First-principles data

monoclinic W4Pd5Pt3 (C2, monoclinic) was studied in DFT-PBEsol, where its average volume per atom equals 14.7 Å3/atom.
monoclinic LaPtSn2 (P21/m, monoclinic) was studied in SevenNet-0 (machine-learned potential), where its average volume per atom equals 26.0 Å3/atom.
orthorhombic FeNi2B (Pnma, orthorhombic) was studied in SevenNet-0 (machine-learned potential), where its average volume per atom equals 9.6 Å3/atom.
tetragonal Ga3NAs2 (I-4m2, tetragonal) was studied in DFT (LDA), where its average volume per atom equals 18.1 Å3/atom.
Within DFT-PBEsol, monoclinic In4GaSb2As3 (Cm, monoclinic) (+1% (100) biaxial strain) is found to have an average volume per atom of 29.7 Å3/atom.
BeAl2P2 (P63/mmc) was studied in hybrid DFT (HSE06), where its average volume per atom equals 16.9 Å3/atom.
Within MACE-MPA-0 (machine-learned potential), rhombohedral MoCoSi4 (R-3m, rhombohedral) is found to have an average volume per atom of 14.0 Å3/atom.
tetragonal Hf3Fe (P4/mmm, tetragonal) was studied in MACE-MPA-0 (machine-learned potential), where its average volume per atom equals 18.7 Å3/atom.
Within DFT-PBEsol, MgLaScO4 (Aem2) is found to have an average volume per atom of 12.5 Å3/atom.
cubic Mn2FeAs (F-43m, cubic) (uniaxial strain ε = +0.5% along [111]) was studied in SevenNet-0 (machine-learned potential), where its average volume per atom equals 11.6 Å3/atom.
C10H8N6 (P21) (at 1.5 GPa) was studied in HSE06+D3, where its average volume per atom equals 9.5 Å3/atom. Experiment gives C10H8N6 (P21) at ambient pressure a volume of 9.85 Å³/atom (296 K, diffraction).
tetragonal lanthanum orthoantimonate (I41/a, tetragonal) was studied in hybrid DFT (HSE06), where its average volume per atom equals 14.3 Å3/atom.
monoclinic La2ScInO6 (P21/c, monoclinic) (at 6 GPa) was studied in hybrid DFT (HSE06), where its average volume per atom equals 13.2 Å3/atom.
monoclinic Mn2Al3Ga3 (P2/m, monoclinic) was studied in PET-OMat-S (machine-learned potential), where its average volume per atom equals 14.4 Å3/atom.
monoclinic Au2AgCu2Zn2 (C2/m, monoclinic) was studied in DFT (r2SCAN), where its average volume per atom equals 14.7 Å3/atom.
Within GFN1-xTB (tight binding), monoclinic GeSi5 (P2/c, monoclinic) (+3% (001) biaxial strain) is found to have an average volume per atom of 23.1 Å3/atom.